Calculated properties

crystal & symmetry & system & measured & theory & remark & theoretical band gap E$_{g}$ [eV] \\
\hline
FeAl$_{2}$ & Fddd & - & - & DFT-PBEsol & - & 0.2 \\
Co$_{6}$AgCu & C2/m & - & - & hybrid DFT (HSE06) & doubtful: the cell isn't fully relaxed & 0.0 \\
CClF$_{3}$ & Cmc2$_{1}$ & at 6 GPa & - & DD-r²SCANH & - & 11.6 \\
PbVS$_{3}$ & Cmc2$_{1}$ & ferromagnetic (001) sheets with alternating magnetization & - & DFT-PBEsol & - & 0.1 \\
Sb$_{2}$Te$_{3}$ & P$\bar{3}$m1 & +1% uniaxial strain parallel to [1$\bar{1}$00] & Sb2Te3 (phase not stated): band gap 0.3 eV (approximate value, p-type) & M05-2X & - & 2.4 \\
Nb2MoO8 & Cmm2 & - & - & GW (G0W0@PBE) & - & 2.5 \\
TaO$_{2}$ & I4$_{1}$/a & +1.5% [110]/[001] shear strain & TaO2 (P42/mnm): band gap 0.3 eV (film, spectroscopic ellipsometry) & hybrid DFT (HSE06) & - & 1.3 \\
CaSn$_{2}$Te$_{3}$ & Immm & - & - & hybrid DFT (HSE06) & - & 1.0 \\
LuPt$_{3}$Ge & P4mm & - & - & HSE12s & - & 0.0 \\
G-phase MnAl$_{12}$ & - & - & - & HSEsol & - & 0.0 \\
BaScAgSe3 & P21/m & -0.8% biaxial strain in the (001) plane & - & hybrid DFT (HSE06) & - & 1.5 \\
IrNi$_{6}$Ag & P4/mmm & - & - & PBEsol+DMFT & - & 0.0 \\
PbHg$_{5}$S$_{2}$Te$_{4}$ & P3m1 & - & - & CAM-B3LYP & - & 2.0 \\
Pd$_{2}$Ge & P6$_{3}$/mmc & - & - & hybrid DFT (HSE06) & - & 0.0 \\
MnAu$_{5}$Sb & P4/mmm & - & - & DFT (r2SCAN) & - & 0.0 \\
HfMo$_{2}$CrN$_{4}$ & P$\bar{6}$m2 & ordering with P$\bar{6}$m2 symmetry, 14% of pairs unlike & - & hybrid DFT (HSE06) & - & 0.0 \\
HfZr$_{2}$TiS$_{8}$ & C222 & - & - & MS1 & - & 0.6 \\
CsAu2Br3 & Cmcm & - & - & rSCAN & - & 1.7 \\
C3H5NTe2 & P-1 & at 4 GPa & - & PBEsol0 & - & 2.6 \\
CdZn$_{4}$O$_{5}$ & I4/mmm & ε$_{biax}$ = +2% in the (001) plane & - & hybrid DFT (HSE06) & - & 1.6 \\
Y$_{2}$ScZn$_{6}$Al$_{6}$ & Fmmm & +2.4% uniaxial strain parallel to [001] & - & r²SCAN+rVV10 & - & 0.0 \\
KSmSe$_{2}$ & R$\bar{3}$m & - & - & MS-PBEl & - & 0.0 \\
ScPt$_{2}$Zn & Fm$\bar{3}$m & - & - & DFT-PBEsol & - & 0.0 \\
RbPbBi & P6$_{3}$mc & biaxially strained by +3% in the (11$\bar{2}$0) plane, cell otherwise fixed & - & hybrid DFT (HSE06) & - & 0.3 \\
Ag2GeSiTe4 & Fmm2 & +2% uniaxial strain along [001] & - & HSE12s & - & 0.6 \\
Al2B4As3PSb2 & Cm & -1.5% uniaxial strain along [010] & - & TPSS & - & 0.3 \\
Ag$_{8}$Ge & I4/mmm & - & - & HSE12 & - & 0.0 \\
CoCuAl$_{2}$ & Cmme & - & - & HSEsol+SOC & - & 0.0 \\
Hf5S2Se8 & C2/m & - & HfS0.4Se1.6 (alloy, CdI2-type layered hexagonal, P-3m1): band gap 1.35 eV (300 K, optical absorption) & rev-vdW-DF2 & - & 0.4 \\
thortveitite-type Mg$_{2}$As$_{2}$O$_{7}$ & C2/m & - & - & WC & - & 3.5 \\
NbMoWReSe$_{8}$ & Pmm2 & ε$_{biax}$ = +1.5% in the (010) plane & - & HSE12 & - & 0.0 \\
ZrNbSe$_{3}$Te & Pm & ε$_{biax}$ = +3% in the (001) plane & - & hybrid DFT (HSE06) & - & 0.0 \\